First-principles data

V2GaB (P63/mmc); PET-OMAD-S (machine-learned potential); volume 12.2 Å³/atom
Cu2CdGeSe2Te2 (C2), -2.4% biaxial strain in the (010) plane; HSE; volume 25.5 Å³/atom
monoclinic CuLa$_{2}$P$_{2}$O (C2/m), biaxial ε$_{∥}$ = -1%, (001) plane; r²SCAN; volume 19.9 Å³/atom
orthorhombic LuCa$_{3}$NP$_{2}$ (Immm); MACE-MPA-0+D3(BJ) (machine-learned potential); volume 21.0 Å³/atom
trigonal ZnLiNaS$_{2}$ (P3m1); r2SCAN+rVV10; volume 17.9 Å³/atom
tetragonal Al$_{4}$Pd$_{5}$Sc (P4/mmm); HSE03; volume 14.9 Å³/atom
tetragonal InPd$_{5}$La$_{4}$ (P4/mmm); SevenNet-l3i5 (machine-learned potential); volume 23.6 Å³/atom
orthorhombic TaS$_{2}$ (tantalum disulphide) (Fmm2); rVV10; volume 20.2 Å³/atom [experimental value: TaS2 (P63/mmc): volume = 19.18 Å³/atom (diffraction)]
cubic SbIr$_{7}$ (Fm$\bar{3}$m); SevenNet-0 (machine-learned potential); volume 15.3 Å³/atom
tetragonal Al$_{4}$CoIr$_{5}$ (P4/mmm); BEEF-vdW; volume 13.7 Å³/atom
tetragonal GaCuDy$_{2}$ (P4/mmm), uniaxial [001] strain of -1.5%; SevenNet-l3i5 (machine-learned potential) (remark: not the ground state); volume 21.7 Å³/atom
Ge5SiC4 (Imm2); r²SCAN; volume 13.9 Å³/atom
hexagonal Ir$_{6}$WTi (P$\bar{6}$m2); OFR2; volume 14.3 Å³/atom
orthorhombic Zn$_{5}$Ru$_{6}$P (Immm); GGA-PBEsol; volume 13.1 Å³/atom
tetragonal ZnCoMn$_{2}$C (P4/mmm); GGA-PBEsol; volume 10.7 Å³/atom
monoclinic CoNbHfSi$_{2}$ (C2/m), biaxial ε$_{∥}$ = -1.5%, (010) plane; PET-OMat-S (machine-learned potential); volume 14.7 Å³/atom
LuNi3Si2 (P6/mmm); MACE-MPA-0 (machine-learned potential); volume 13.7 Å³/atom
TiP2O6F2 (P-3); SevenNet-l3i5+D3(BJ) (machine-learned potential); volume 13.3 Å³/atom
hexagonal VKSe$_{2}$ (P6$_{3}$/mmc); MACE-MPA-0 (machine-learned potential); volume 23.3 Å³/atom
orthorhombic Mg$_{2}$Ge (dimagnesium germanide) (Pnma); LAK; volume 20.1 Å³/atom
rock-salt zinc telluride (Fm$\bar{3}$m); HSE; volume 23.6 Å³/atom [experimental value: ZnTe (F-43m): volume = 28.08 Å³/atom (diffraction)]
tetragonal Al$_{4}$RuIr$_{5}$Ta$_{2}$ (I4/mmm); GGA-PBEsol; volume 14.0 Å³/atom
orthorhombic Ag$_{2}$AsOF$_{5}$ (Imm2); AM05; volume 17.8 Å³/atom
ReMoPBi3 (Cm); HISS; volume 20.7 Å³/atom
trigonal Cd$_{5}$Pb$_{3}$S$_{8}$ (P3m1); PET-OMat-S (machine-learned potential); volume 29.5 Å³/atom
Cs3SO4Br (P-43m); HSE; volume 31.2 Å³/atom
MoWCo4Ni2 (Cmmm); HSE; volume 11.2 Å³/atom
rhombohedral RbCN (R3m); PET-OMat-S (machine-learned potential); volume 23.2 Å³/atom
orthorhombic BiLuLa$_{3}$Sb$_{3}$ (Amm2); GGA-PBEsol; volume 32.3 Å³/atom
rhombohedral Ni$_{2}$Co$_{2}$PtSi$_{10}$ (R3m), P = 3 GPa; PET-MAD-S 1.6 (machine-learned potential); volume 13.1 Å³/atom
strontium acetylide-II (C2/c); GGA-PBEsol; volume 18.7 Å³/atom [experimental value: volume = 19.25 Å³/atom (diffraction)]
C4H2N2Te4 (P21/c), at 4.5 GPa; rVV10; volume 15.9 Å³/atom